Computed values

IrBa2O4 [I4/mmm], (110)-plane biaxial strain: +1%, cell clamped out of plane / HSE12+SOC / N(E) within ~0.2 eV of E_F: 0.167 states/eV per atom / strain energy E_s: 2.604 meV/atom / mean in-plane normal stress in the tension-positive convention: 2.651 GPa
CaB2S4 [Cccm] / PET-OMat-S (machine-learned potential) (remark: without LO-TO splitting) / highest optical phonon frequency at Γ: 784 cm-1
MgYB4 [P6/mmm], (2+2) SL / LDA / calculated energy gap: 0.0 eV
Ca2Pt2Sn [Immm] / HSE12 / N(E) within ~0.2 eV of E_F: 0.367 states/eV per atom
NaKSe6At2 [R3] / HSE / wavenumber of the lowest-lying optical phonon at the Brillouin zone centre (negative if imaginary): -29.39 cm-1
MnBaGe [P4/nmm], 1 GPa / GGA-PBEsol / N(E) within ~0.2 eV of E_F: 0.863 states/eV per atom / spin polarization near E_F: -38.60 % / largest single-site spin moment (m_max): 2.337 μ_B; vs expt.: MnBaGe (P4/nmm) at ambient pressure: ordered moment 3.7 μB (powder, for Mn, neutron diffraction)
Ir2WV [Cmmm] / optB86b-vdW / volume: 14 Å³/atom
Mo2Nb [Cmcm] / GGA-PBEsol (remark: without LO-TO splitting) / highest optical phonon frequency at Γ: 264 cm-1
In4RbI5 [I4/m] / PBE0+SOC / calculated minimum direct band gap: 2.993 eV / arithmetic mean of the Voigt and Reuss shear moduli: 5.20 GPa / Young's modulus (Voigt–Reuss–Hill average): 13.76 GPa / C11: 26.96 GPa / C12: 7.91 GPa / C13: 4.08 GPa
PbSc2RuO6 [R3], -1% biaxial strain in the (0001) plane / r²SCAN / total magnetic moment per atom: 0.2 μB per atom
AlZr2HfC4 [Pmmm] / PET-OMAD-S (machine-learned potential) / B_0: 211 GPa
YSc4N5 [Immm] / LDA / volume: 12 Å³/atom
SnYMg2N [P4/mmm] / GGA-PBEsol / C33: 209.4 GPa / C44: 70.78 GPa / orientationally averaged unscreened plasma frequency: 1.645 eV / ω_p (basal plane): 1.878 eV / Drude ħω_p (c-axis component): 1.032 eV / direction-averaged ρλ: 105.6 10⁻¹⁶ Ω m²
Ta3Ir5 [Amm2], at 3 GPa / PET-MAD-S 1.6 (machine-learned potential) (remark: without LO-TO splitting) / highest optical phonon frequency at Γ: 212 cm-1
LiCaCO3F [P-6m2] / GW (G0W0 from r2SCAN) / calculated energy gap: 6.8 eV
Zn3HgCd3Se7 [R3m] / LDA / formation energy from the elements: -0.5 eV/atom
LiGeN [P63mc] / GGA-PBEsol / calculated minimum direct band gap: 2.408 eV
NiPd4 [I4/mmm], ε_[110] = +1%, uniaxial / GGA-PBEsol / volume: 14 Å³/atom
rock-salt LaN / GW (G0W0 from HSE06) / calculated minimum direct band gap: 0.539 eV
Au2Nb3 [I4/mmm] / GGA-PBEsol / (ρλ)_c: 16.21 10⁻¹⁶ Ω m²
PbCdS2 [P4/mmm] / vdW-DF-cx / formation energy from the elements: -0.6 eV/atom
ordered Sc0.5Al0.5N [P-4m2], +2% isotropic strain within the (001) plane / GW (G0W0 from HSE06) / calculated energy gap: 3.7 eV
GaAgRhIr [F-43m] / r²SCAN / formation energy from the elements: 0.0 eV/atom
CoTa5 [Cmmm] / HSE / N(E) within ~0.2 eV of E_F: 0.555 states/eV per atom / spin polarization near E_F: -1.21 % / largest single-site spin moment (m_max): 1.824 μ_B
GaNi2Hf2Sb [I-42d] / r²SCAN / formation energy from the elements: -0.7 eV/atom
Cd2Mg2Se2TeS [P1] / LDA / hole effective mass (harmonic mean over directions): 0.324 m_e
InAuSSe [I212121] / r²SCAN / polycrystalline Poisson's ratio ν (Hill average): 0.360 / longitudinal wave velocity of the polycrystalline aggregate: 2.938 km/s / transverse wave speed c_T in a polycrystalline solid: 1.373 km/s / Debye temperature from elastic constants: 155.3 K
Si [C2/m], ε_[100] = -1%, uniaxial / HSE12s / calculated minimum direct band gap: 1.010 eV; vs expt.: unstrained Si (phase not stated): smallest direct gap 3.4 eV (4 K)
ordered CuTe0.5S0.5 [Cmc21] / GGA-PBEsol / N(E) within ~0.2 eV of E_F: 0.246 states/eV per atom / arithmetic mean of the Voigt and Reuss shear moduli: 14.79 GPa / Young's modulus (Voigt–Reuss–Hill average): 40.93 GPa / polycrystalline Poisson's ratio ν (Hill average): 0.384 / longitudinal wave velocity of the polycrystalline aggregate: 3.603 km/s / transverse wave speed c_T in a polycrystalline solid: 1.564 km/s
SnIn2CaO6 [R3], +1.5% isotropic strain within the (10-10) plane / r²SCAN (remark: without LO-TO splitting) / highest optical phonon frequency at Γ: 604 cm-1
Pd2WTa [P4mm] / r²SCAN / volume: 16 Å³/atom
Au4Pd6EuLa [Immm] / HSE / formation energy from the elements: -0.6 eV/atom